Computed values

- InBPSb (P3m1): HSE06@PBE calculated direct gap Eg,dir 1.056 eV
- HfNF (Pmn2₁): HSEsol calculated direct gap Eg,dir 3.802 eV
- (110) tantala surface (Cmmm), 11.0 Å thick: PBE0@PBE calculated direct gap Eg,dir 5.447 eV [lab value: bulk Ta2O5 (Amm2): band gap = 4.0 eV (powder, diffuse reflectance)]
- (010) M'-yttrium tantalate surface (P2/c), 10.8 Å thick: PW91 calculated direct gap Eg,dir 4.191 eV [lab value: bulk YTaO4 (C2/c): band gap = 5.0 eV (transmittance)]
- (100) Cd₂ZnS₂Se surface (I-4m2), 6.1 Å thick: PBE0@PBE calculated direct gap Eg,dir 3.229 eV
- boron nitride (Fmm2), two-dimensional (2D) nanosheet, 2-layer slab: DFT-PBE calculated direct gap Eg,dir 4.356 eV [lab value: BN (hexagonal (h-BN), P63/mmc): smallest direct gap = 6.4 eV (film, 300 K, photocurrent spectroscopy)]
- (10-10) lead(II) sulfide surface (P6₃mc), 10.7 Å thick: DFT-r2SCAN calculated direct gap Eg,dir 1.107 eV [lab value: bulk PbS (rocksalt, Fm-3m): smallest direct gap = 0.41 eV (300 K)]
- Sb4SeTe5 (C2/m), sheet, 2 layers: HSEsol calculated direct gap Eg,dir 0.649 eV
- Cd2SSe (P3m1), (11-20) surface, 8.4 Å film: GLLB-SC calculated direct gap Eg,dir 3.208 eV
- (11-20) wurtzite aluminum nitride surface, 6.3 Å thick: HSE06@PBE calculated direct gap Eg,dir 4.028 eV [lab value: bulk AlN (2H, P63mc): band gap = 6.2 eV (300 K)]
- (010) Ge₂Sc₂SeTe₄ surface (Cm), 5.8 Å thick: DFT-r2SCAN calculated direct gap Eg,dir 1.762 eV
- (10-10) Ge₃Si surface (P6₃mc), H-terminated 3.4 Å slab: DFT-PBEsol calculated direct gap Eg,dir 1.714 eV
- stishovite (silica), (110) slab, 5.9 Å thick: HSE06@PBE calculated direct gap Eg,dir 6.170 eV [lab value: bulk SiO2 (P42/mnm): optical gap = 8.75 eV (single crystal, 290 K, optical absorption threshold)]
- (110) ScAlN₂ surface (P4/mmm), 8.5 Å thick: DFT-HSE06 calculated direct gap Eg,dir 2.551 eV
- pyrite-type HAlO₂: HSE06@PBE calculated direct gap Eg,dir 7.287 eV
- (11-20) GaAlInP₃ surface (P3m1), 9.9 Å thick: DFT-HSE06 calculated direct gap Eg,dir 1.993 eV